Computed values

Within r2SCAN, CuCrS2 (R-3m) (remark: doubtful: it includes the strain energy of another functional's geometry) is found to have a heat of formation of -0.72 eV per atom.

ordered WS0.5SeTe0.5 (P3m1) (P3m1 order with 0% unlike pairs) was studied in PET-MAD-S 1.6+D3(BJ) (machine-learned potential), where its mean atomic volume equals 21.0 Å^3/atom.

MgAg2Au (Fm-3m) was studied in r2SCAN, where its mean atomic volume equals 17.5 Å^3/atom.

Within PBEsol, EuRhPdAl9 (P-6m2) is found to have an average DOS within approximately ±0.4 eV of the Fermi level of 0.514 states/eV per atom, a spin polarization near EF of 44.55 % and a maximum local spin moment of 6.615 μB.

GaAlBN3 (P3m1) (at 4 GPa) was studied in HSE06@PBE, where its computed band gap equals 4.16 eV.

WHfCAl (R3m) was studied in MACE-MPA-0 (machine-learned potential), where its arithmetic mean of the Voigt and Reuss shear moduli equals 76.27 GPa, its isotropic Young's modulus in the Voigt–Reuss–Hill (VRH) scheme equals 201.1 GPa, its stiffness matrix element C11 equals 298.8 GPa, its stiffness matrix element C12 equals 114.2 GPa, its stiffness matrix element C13 equals 126.2 GPa and its stiffness matrix element C33 equals 329.8 GPa.

Within MACE-MPA-0 (machine-learned potential), trigonal barium disilicide (P-3m1) (+4.5% shear strain between [11-20] and [0001]) (remark: without LO-TO splitting) is found to have a highest phonon wavenumber at q = 0 (without LO–TO splitting) of 354 cm^-1. As measured, BaSi2 (orthorhombic, Pnma) has a highest zone-centre phonon of 486 cm⁻¹ (film, Raman microscopy).

Within PBEsol, Ru7Co (P4/mmm) (+1.6% uniaxial strain along [001], other dimensions held) is found to have an average DOS within approximately ±0.2 eV of the Fermi level of 1.145 states/eV per atom, an energy relative to the unstrained structure of 5.112 meV/atom and a uniaxial stress (+ tensile, − compressive) of 8.064 GPa.

NbSSe (P-6m2) (+1.5% uniaxial strain along [0001]) was studied in PBE+D3(BJ), where its energy relative to the unstrained structure equals 0.637 meV/atom and its uniaxial stress (+ tensile, − compressive) equals 0.883 GPa.

Within optB88-vdW, simple cubic bismuth (Pm-3m) is found to have an average DOS within approximately ±0.2 eV of the Fermi level of 0.574 states/eV per atom and an average electron speed at the Fermi level of 16.42 10⁵ m/s.

Within PBE, Tl2ZnZrS4 (C2/m) is found to have a mean atomic volume of 23.8 Å^3/atom.

ordered Hg0.5Zn0.5Te (R3m) (+3% shear strain between [1-100] and [0001]) was studied in LAK, where its computed band gap equals 0.31 eV.

Within revPBE, a 2D form of niobium diselenide (on the lattice of MoSe2) is found to have an electron work function of 5.29 eV.

PdRuSi2 (Pmc2_1) was studied in PBE, where its mean atomic volume equals 14.2 Å^3/atom.

KFe2BiAs (I4mm) (+0.75% biaxial strain in the (100) plane) was studied in PBEsol, where its net spin moment equals 0.73 μ_B/atom.

Pb2TeS (P4/mmm) (+5.4% shear strain between [110] and [001]) was studied in PET-OMAD-S (machine-learned potential), where its lowest ω_opt(Γ) (< 0 if imaginary) equals -84.47 cm^-1.

ordered Sn0.25Si0.25Ge0.5 (P3m1) (P3m1 order with 100% unlike pairs) was studied in GFN1-xTB (tight binding), where its total-energy difference E − E(ordered P31m) equals -34.74 meV/atom.

Within PBEsol, ordered ZnS0.5Se0.5 (Pmn2_1) (+0.8% biaxial strain in the (010) plane) is found to have a lowest ω_opt(Γ) (< 0 if imaginary) of 56.32 cm^-1, a direction-averaged optical dielectric constant of 6.657 and a polarization-averaged long-wavelength refractive index of 2.580.

Within PET-OMat-S (machine-learned potential), NbVO4 (Pmn21) (+1.5% uniaxial strain along [010]) is found to have an energy relative to the unstrained structure of 0.994 meV/atom and a uniaxial stress (+ tensile, − compressive) of 1.838 GPa.

Within PBEsol, LuIn3 (Pm-3m) is found to have a density of 9.317 g cm⁻³, an avg. NN distance rNN of 3.199 Å, an a-axis lattice constant of 4.524 Å and an average distance from the In site to its 12 nearest neighbors of 3.199 Å. When LuIn3 (Pm-3m) is measured, a = 4.553 Å (diffraction).

3C-silicon carbide (F-43m) was studied in HSE06, where its computed smallest direct gap equals 6.024 eV. When it is measured, the smallest direct gap is 5.8 eV (3C, X5v-X1c critical point transition, assigned with band calculation, reflectivity).

Within r2SCAN, rock salt gallium nitride (Fm-3m) is found to have an arithmetic mean of the Voigt and Reuss shear moduli of 161.3 GPa, an isotropic Young's modulus in the Voigt–Reuss–Hill (VRH) scheme of 395.3 GPa, a stiffness matrix element C11 of 372.4 GPa, a stiffness matrix element C12 of 173.0 GPa and a stiffness matrix element C44 of 222.8 GPa. In experiments on GaN (P63mc), the shear modulus is 120 GPa (isotropic average) and the Young's modulus is 308 GPa (single crystal).

A sheet of SnS was studied in LDA, where its a-axis lattice constant equals 4.000 Å, its lattice parameter b equals 4.030 Å, its avg. NN distance rNN equals 2.540 Å and its separation of the outermost nuclei along the surface normal equals 2.866 Å.

Within PBEsol, Re4As6S3 (R3m) is found to have an a-axis lattice constant of 6.968 Å, a unit cell dimension c of 17.13 Å, a density of 8.926 g cm⁻³, an avg. NN distance rNN of 2.383 Å, a shortest S nearest-neighbour distance of 2.318 Å and a distance from sulfur to the furthest atom in its first coordination sphere of 2.334 Å.